First-principles data

rigid-ion Morse (force field) run on cuprite (Cu2O), (001) plane strained biaxially by +3% finished: E_strain = -1.937 meV/atom, mean in-plane stress σ∥ (positive = tensile) = -0.827 GPa
Stillinger-Weber (force field) run on Hg4S2SeTe in P3m1, -3% biaxial strain in the (11-20) plane finished: average volume per atom = 27.0 A^3/atom
PBEsol run on AuNiPdSn in P3m1 finished: average volume per atom = 17.7 A^3/atom
LDA run on double perovskite Ba2FeWO6 in No. 225 finished: density of electronic states g(E) within roughly 0.2 eV on either side of the Fermi level = 0.220 states/eV per atom, spin polarisation near the Fermi level = -100 %, largest local spin magnetic moment μ_spin = 3.579 μ_B; vs experimental value: Ba2FeWO6 (I4/m): ordered moment 3.49 μB (for Fe, 10 K, neutron powder diffraction)
LDA run on PtFe in Pm-3m, on the lattice of CoFe finished: density of electronic states g(E) within roughly 0.2 eV on either side of the Fermi level = 1.357 states/eV per atom, average band velocity magnitude at EF = 3.765 10⁵ m/s, spin polarisation near the Fermi level = -32.86 %, largest local spin magnetic moment μ_spin = 1.664 μ_B; vs experimental value: unstrained PtFe (CuAuI type, P4/mmm): ordered moment 2.8 μB (for Fe, 300 K, atomically ordered)
PBE run on AgLiTaNbO6 in No. 146 (remark: doubtful) finished: electron band mass = 1.21 mₑ
PBEsol run on AgAuF4 in No. 140, (001) plane strained biaxially by +1% finished: average volume per atom = 14.7 A^3/atom; vs experimental value: unstrained AgAuF4 (I4/mcm): volume 15.12 Å³/atom (diffraction)
PBEsol run on Bi2Sb2SeTe5 in No. 8 finished: average volume per atom = 31.9 A^3/atom